{"formula": "CdZn3STe3", "sg": "Pm", "case": "neutral Cd vacancy (next to 1 S and 3 Te), 32-atom cell", "xc": "LDA", "calculated largest E_g near the Fermi energy [eV]": 0.858, "calculated energy of the lowest unoccupied state relative to the highest occupied state [eV]": 0.000}
{"formula": "B4PAs2Sb", "sg": "R3m, no. 160", "case": "neutral point defect Sb_P, 32 atoms/cell", "xc": "GW (G₀W₀@r²SCAN)", "calculated largest E_g near the Fermi energy [eV]": 1.128, "calculated energy of the lowest unoccupied state relative to the highest occupied state [eV]": 1.128}
{"formula": "CdZn3Sn2O8", "sg": "R-3m", "xc": "HSE03", "calculated largest E_g near the Fermi energy [eV]": 1.772, "calculated energy of the lowest unoccupied state relative to the highest occupied state [eV]": 1.772}
{"formula": "Bi2ScNaO6", "sg": "R3, no. 146", "case": "neutral point defect Sc_Bi (site 2 of 2), 30 atoms/cell", "xc": "PBEsol", "remark": "doubtful", "calculated largest E_g near the Fermi energy [eV]": 2.124}
{"formula": "Ga7InP2As6", "sg": "Cmm2, no. 35", "case": "neutral point defect In_Ga (site 1 of 5), 32 atoms/cell", "xc": "PBEsol", "calculated largest E_g near the Fermi energy [eV]": 0.548, "calculated energy of the lowest unoccupied state relative to the highest occupied state [eV]": 0.548}
{"formula": "TlScK2I6", "sg": "R3, no. 146", "case": "point defect Sr_K (site 1 of 2), sublattice concentration 1/8", "xc": "HSE06", "calculated largest E_g near the Fermi energy [eV]": 2.993, "cell spin magnetic moment [μB]": 1, "largest local spin magnetic moment μ_spin [μB]": 0.273}
{"formula": "Zn2Cd2STe3", "sg": "Pm, no. 6", "case": "point defect In_Zn (next to 4 Te), sublattice concentration 1/8", "xc": "HSE06", "calculated largest E_g near the Fermi energy [eV]": 1.439, "calculated energy of the lowest unoccupied state relative to the highest occupied state [eV]": 0.000}
{"formula": "ZrAgScS4", "sg": "Imma, no. 74", "xc": "DD-r²SCANH", "calculated largest E_g near the Fermi energy [eV]": 1.521, "calculated energy of the lowest unoccupied state relative to the highest occupied state [eV]": 1.521}
{"formula": "ZnCdTe2", "sg": "R3m, no. 160", "case": "-3% biaxial strain in the (0001) plane ({111} of the parent cubic lattice)", "xc": "GLLB-SC", "calculated largest E_g near the Fermi energy [eV]": 1.366, "calculated energy of the lowest unoccupied state relative to the highest occupied state [eV]": 1.366}
{"formula": "VLiN2", "sg": "I-42d, no. 122", "xc": "HSE06", "calculated largest E_g near the Fermi energy [eV]": 2.319, "calculated energy of the lowest unoccupied state relative to the highest occupied state [eV]": 2.319}
{"formula": "chalcopyrite copper aluminum diselenide", "sg": "I-42d, no. 122", "measured": "band gap 2.6 eV", "xc": "DSH", "calculated largest E_g near the Fermi energy [eV]": 2.950, "calculated energy of the lowest unoccupied state relative to the highest occupied state [eV]": 2.950}
{"formula": "BaSrGa4O8", "sg": "Imm2", "case": "Pb substituting for Ga, 1 in 8", "xc": "r²SCAN0", "remark": "doubtful", "calculated largest E_g near the Fermi energy [eV]": 2.380}
{"formula": "orpiment (arsenic trisulfide)", "sg": "P21/c, no. 14", "case": "point defect Sb_S (site 1 of 3), sublattice concentration 1/24", "measured": "undoped As2S3 (monoclinic, P21/c): band gap 2.5 eV", "xc": "MS1", "calculated largest E_g near the Fermi energy [eV]": 0.987, "calculated energy of the lowest unoccupied state relative to the highest occupied state [eV]": 0.550}
{"formula": "GaIn2P3", "sg": "R3, no. 146", "case": "neutral point defect P_Ga (site 2 of 2), 24 atoms/cell", "xc": "HSE06", "calculated largest E_g near the Fermi energy [eV]": 0.685, "calculated energy of the lowest unoccupied state relative to the highest occupied state [eV]": 0.685}
{"formula": "α-copper(II) orthovanadate", "sg": "P-1, no. 2", "case": "point defect Sn_V, sublattice concentration 1/4", "measured": "undoped Cu3V2O8 (P-1): band gap 2.18 eV (powder, diffuse reflectance)", "xc": "GW (G₀W₀@r²SCAN)", "remark": "doubtful", "calculated largest E_g near the Fermi energy [eV]": 1.208}
{"formula": "kesterite CZTSe", "sg": "I-4, no. 82", "case": "point defect Re_Cu (site 1 of 2), sublattice concentration 1/10", "measured": "undoped Cu2ZnSnSe4 (I-4): band gap 1.0 eV", "xc": "HSE06", "calculated largest E_g near the Fermi energy [eV]": 0.464, "calculated energy of the lowest unoccupied state relative to the highest occupied state [eV]": 0.000}